Simulation summary

Compound & Symmetry & System & experimental value & Theory & Cell volume per atom [Å3/atom] \\
\hline
orthorhombic NbTiO$_{4}$ & Cmmm, no. 65 & - & - & r2SCAN & 11.1 \\
SnSi5Ge6 & P3m1 & +1.5% biaxial strain in the (0001) plane & - & r2SCAN & 23.1 \\
orthorhombic Ti$_{3}$VSi$_{4}$ & Pmmm, no. 47 & biaxially strained by -1.5% in the (010) plane & - & PBE & 14.0 \\
WSSe & P3m1 & - & - & GFN1-xTB (tight binding) & 17.6 \\
rhombohedral CoNiAl$_{3}$ & R3m, no. 160 & biaxially strained by -1% in the (0001) plane & - & EAM (force field) & 13.0 \\
hexagonal Co$_{4}$GePt & P$\bar{6}$m2, no. 187 & - & - & PBE & 12.5 \\
rhombohedral Al$_{2}$PAs & R3m, no. 160 & biaxially strained by +3.6% in the (0001) plane & - & WC & 22.8 \\
rhombohedral MgBi$_{2}$TiO$_{6}$ & R$\bar{3}$, no. 148 & - & - & vdW-DF & 13.1 \\
trigonal HfTiSe$_{2}$Te$_{2}$ & P3m1, no. 156 & biaxially strained by -1.5% in the (0001) plane & - & r²SCAN+D3(BJ) & 25.6 \\
Na4IrO4 & I4/m & at 5 GPa & - & PET-OMAD-S (machine-learned potential) & 12.2 \\
rock-salt NaCl & Fm$\bar{3}$m, no. 225 & ε_[001] = +2%, uniaxial & unstrained NaCl (Fm-3m): volume = 22.19 Å³/atom (diffraction) & PBEsol & 22.2 \\
cubic MgO & Fm$\bar{3}$m, no. 225 & ε_[111] = -0.8%, uniaxial & unstrained MgO (Fm-3m): volume = 9.31 Å³/atom (296 K, diffraction) & LDA & 9.0 \\
AuAlZr2O6 & Pmm2 & at 5 GPa & - & MACE-MPA-0 (machine-learned potential) & 13.4 \\
α-quartz SiO$_{2}$ & P3$_{2}$21, no. 154 & biaxially strained by +1% in the (0001) plane & unstrained SiO2 (P3221): volume = 12.57 Å³/atom (diffraction) & PET-OMAD-S (machine-learned potential) & 13.1 \\
Ni & Fm-3m & - & volume = 10.94 Å³/atom (293 K, diffraction) & PBE & 10.9 \\
stannite Cu$_{2}$FeSnS$_{4}$ & - & - & volume = 19.91 Å³/atom (diffraction) & LDA & 18.6 \\